- 3C-GaP: r²SCAN volume 20.2 Å³ per atom [measured: volume 20.24 Å³/atom (diffraction)]
- tetragonal HfZrSi2O8 (I-4m2), biaxial ε_∥ = -1.5%, (001) plane: MACE-MPA-0 (machine-learned potential) volume 10.9 Å³ per atom
- rhombohedral NiCu5Al2 (R-3m), biaxial ε_∥ = -2%, (11-20) plane: PBEsol volume 11.5 Å³ per atom
- rhombohedral Ag2Mn3VO8 (R-3m): PET-OMat-S (machine-learned potential) volume 12.2 Å³ per atom
- orthorhombic Al4PAs2Sb (Amm2): PET-MAD-S 1.6+D3(BJ) (machine-learned potential) volume 23.5 Å³ per atom
- cubic Nb6Mn8Ni8Si7 (Fm-3m): PBE volume 12.6 Å³ per atom
- monoclinic Y2ScInN4 (C2/m), under uniaxial strain of -2.4% in the [001] direction: PET-MAD-S 1.6+D3(BJ) (machine-learned potential) volume 13.0 Å³ per atom
- SbCl3 (R-3), at 1 GPa: PET-OMAD-S+D3(BJ) (machine-learned potential) volume 27.0 Å³ per atom